Computed values

Calculations on NiSi in P63/mmc with PBE yield an average volume per atom of 13 A^3/atom. In the lab, NiSi (Pnma) shows a volume of 12.10 Å³/atom (diffraction). Calculations on BaPbTi2O6 in Amm2 with PBEsol yield an average volume per atom of 13 A^3/atom. Calculations on Cd3S2Se in #8 (-0.75% biaxial strain in the (100) plane) with Stillinger-Weber (force field) yield an average volume per atom of 25 A^3/atom. Calculations on alpha-MoB2 in P6/mmm with PET-OMAD-S (machine-learned potential) yield an average volume per atom of 9 A^3/atom. When it is measured, the volume is 8.14 Å³/atom (diffraction). Calculations on GaIn2Sb3 in #119 with PBEsol yield an average volume per atom of 33 A^3/atom. With PET-OMat-S (machine-learned potential), we obtain for Au2Ge2Te5 in #164 an average volume per atom of 26 A^3/atom. With PBEsol, we obtain for Pd5Ba in #191 an average volume per atom of 19 A^3/atom. Calculations on Co6Mn11Y2C3 in #166 with PBE yield an average volume per atom of 12 A^3/atom. Calculations on PtNi2Al3 in Fmm2 (-1.2% uniaxial strain along [100]) with r2SCAN yield an average volume per atom of 13 A^3/atom. With r²SCAN+SOC, we obtain for WSnO5 in #107 (at 20 GPa) an average volume per atom of 15 A^3/atom. Calculations on Ruddlesden-Popper strontium orthotitanate with PBEsol yield an average volume per atom of 13 A^3/atom. Experimentally, it has a volume of 13.58 Å³/atom (diffraction). Calculations on SnZrBa2O6 in #123 with rigid-ion Morse (force field) yield an average volume per atom of 14 A^3/atom. With PBE, we obtain for Ge2Si in #44 (at 8 GPa) an average volume per atom of 21 A^3/atom. Calculations on germanium carbide in #194 with LDA yield an average volume per atom of 15 A^3/atom. Calculations on Al5CuCo in #8 (-1% biaxial strain in the (010) plane) with PBEsol yield an average volume per atom of 14 A^3/atom. With PBEsol+D3, we obtain for wurtzite zinc selenide (+1.2% biaxial strain in the (10-10) plane) an average volume per atom of 23 A^3/atom. Experiment gives unstrained ZnSe (P63mc) a volume of 22.39 Å³/atom (diffraction). With PBE, we obtain for Nb5Zr in #10 (+1.5% uniaxial strain along [010]) an average volume per atom of 19 A^3/atom. With PBEsol, we obtain for Pb2ZrTiO6 in Pmm2 (+1% biaxial strain in the (010) plane) an average volume per atom of 14 A^3/atom. Calculations on ordered Mg0.5Zn0.5O in #115 (-0.8% biaxial strain in the (110) plane) with PBE+D3(BJ) yield an average volume per atom of 12 A^3/atom. Calculations on Ga2Fe3La2Sm3 in #199 with PBE yield an average volume per atom of 22 A^3/atom. With PET-MAD-S 1.6 (machine-learned potential), we obtain for AlMgNi6C2 in #123 (at 5 GPa) an average volume per atom of 10 A^3/atom. With GFN1-xTB (tight binding), we obtain for Bi3SbTe6 in #160 (-0.5% biaxial strain in the (0001) plane) an average volume per atom of 30 A^3/atom. Calculations on Ir3NiSi4 in R3 with PBEsol yield an average volume per atom of 13 A^3/atom. With PBE+U, we obtain for Mn4RbF13 in #82 an average volume per atom of 16 A^3/atom.